Calculated properties

cesium potassium silver oxide CsKAg2O4 [C2] / B3PW91 / computed band gap: 3.15 eV
Al2B5N6P [R3m], +3% biaxial strain in the (0001) plane, other dimensions held / PET-OMat-S (machine-learned potential) (remark: without LO-TO splitting) / highest-frequency Γ mode without LO–TO splitting: 1146 cm-1
Sn5C4Ge [I-4] / PET-MAD-S 1.6 (machine-learned potential) / arithmetic mean of the Voigt and Reuss shear moduli: 62.44 GPa / VRH Young's modulus: 156.5 GPa / C11: 174.4 GPa / C12: 63.03 GPa / C13: 78.86 GPa / C33: 162.4 GPa
Y-Ir-Cu-Al compound Y3IrCu2Al3 [P-62m] / PBEsol / C33: 121.5 GPa / C44: 53.39 GPa / Voigt-Reuss-Hill Poisson ratio ν_VRH: 0.335 / polycrystalline P-wave velocity: 4.741 km s⁻¹ / polycrystalline shear wave velocity: 2.360 km s⁻¹ / Debye temperature from elastic wave velocities: 296.5 K
Pt4S2Se5Te [P3m1] / rVV10 / electronic density of states near the Fermi level (within about 0.4 eV): 0.310 states/eV per atom / arithmetic mean of the Voigt and Reuss shear moduli: 29.65 GPa / VRH Young's modulus: 74.93 GPa / C11: 156.0 GPa / C12: 52.87 GPa / C13: 34.60 GPa
lithium bismuth sulfide Li3BiS4 [I-42m] / PBEsol+D3 / harmonic average of the effective mass of holes over crystal directions: 0.614 m_0
SnSe [Fmm2], at 3 GPa / vdW-DF3-opt2 / electronic density of states near the Fermi level (within about 0.2 eV): 0.201 states/eV per atom / average vF: 5.298 10⁵ m/s
Ta-Ti-Mo-Al compound TaTi2Mo3Al2 [C2] / N12 / volume per atom: 15.6 Å³/atom
lithium indium disulfide [P3m1] / PBEsol / a-axis lattice constant: 3.775 Å / unit-cell parameter c: 6.524 Å / mass per unit volume: 3.833 g cm⁻³ / mean distance to the closest neighbouring atom: 2.456 Å [observed: LiInS2 (Pna21): density 3.52 g/cm³ (single crystal, as-grown, yellowish)]
CGe2Si5 [I-42m], +1.5% shear strain between [110] and [001] / evGW0@r²SCAN / computed band gap: 0.80 eV
CdHf3N4 [Pm-3m] / OFR2 / electronic density of states near the Fermi level (within about 0.2 eV): 0.159 states/eV per atom
zirconium trialuminide [Pm-3m], at 12 GPa / HSE06 / lowest optical phonon frequency at Γ (imaginary shown as negative): 252.1 cm-1
La2O2Se [P-3m1] / HSE06 / computed minimum direct band gap: 3.645 eV
PbCO2Cl [C2/m], -2% biaxial strain in the (010) plane / vdW-DF-C09 / total energy per atom referenced to zero strain: 4.774 meV atom⁻¹ / average in-plane normal stress (+ tensile, − compressive): -2.481 GPa
In2Al5As7 [I-4m2] / r2SCAN / volume per atom: 24.3 Å³/atom
Y2CrN [R-3m], +3% biaxial strain in the (0001) plane / LDA / total magnetic moment per atom: 0.96 μB/atom
Sr-Ca-Ga compound Sr3CaGa2 [P4/mmm] / HSE06 / C33: 27.36 GPa / C44: 21.52 GPa / Voigt-Reuss-Hill Poisson ratio ν_VRH: 0.195 / polycrystalline P-wave velocity: 3.525 km s⁻¹ / polycrystalline shear wave velocity: 2.169 km s⁻¹ / Debye temperature from elastic wave velocities: 216.1 K
calcium palladium fluoride CaPdF6 [Fm-3m] / r²SCAN+D3(BJ) / static relative permittivity: 4.3
barium nickel zinc fluoride BaNiZnF6 [P312] / LDA+U / total magnetic moment per atom: 0.22 μB/atom
K4SiGeP4 [I222], +2% uniaxial strain along [001] / PBEsol / volume per atom: 27.5 Å³/atom
ZnZrO3 [Pnma] / r²SCAN+D3(BJ)-ATM / computed minimum direct band gap: 3.829 eV
Zn4TeSe3 [P-43m] / LDA / heat of formation: -0.60 eV atom⁻¹
TiSiC2 [R3m] / HISS / lowest optical phonon frequency at Γ (imaginary shown as negative): 85.87 cm-1
SrPtH4 [Immm] / OFR2 / heat of formation: -0.57 eV atom⁻¹
germanium(IV) oxide [Pna21], -0.5% uniaxial strain along [100] / PBEsol (remark: without LO-TO splitting) / highest-frequency Γ mode without LO–TO splitting: 912 cm-1 [observed: unstrained GeO2 (rutile, P42/mnm): highest zone-centre phonon 870 cm⁻¹ (single crystal, B2g, Raman)]
Ti-Ru compound Ti5Ru [Cmmm] / r²SCAN+SOC / electronic density of states near the Fermi level (within about 0.2 eV): 1.115 states/eV per atom
magnesium germanium diphosphide [I-42d], +2.4% uniaxial strain along [001], other dimensions held / r2SCAN / static relative permittivity: 10.8
TiN [R3m] / MACE-MPA-0 (machine-learned potential) / volume per atom: 9.7 Å³/atom [observed: TiN (Fm-3m): volume 9.49 Å³/atom (diffraction)]
Hf-Li-Ga compound Hf2LiGa [Fm-3m] / PET-MAD-S 1.6 (machine-learned potential) / heat of formation: -0.12 eV atom⁻¹
pyrite-type SiN2, +2% uniaxial strain along [111] / r2SCAN / static relative permittivity: 11.0
lead zinc selenide PbZn3Se4 [P-43m], on the lattice of PbZn3S4 / PBEsol / lowest optical phonon frequency at Γ (imaginary shown as negative): -29.93 cm-1
hafnium gallium silicide Hf4GaSi [I422] / PBEsol / heat of formation: -0.62 eV atom⁻¹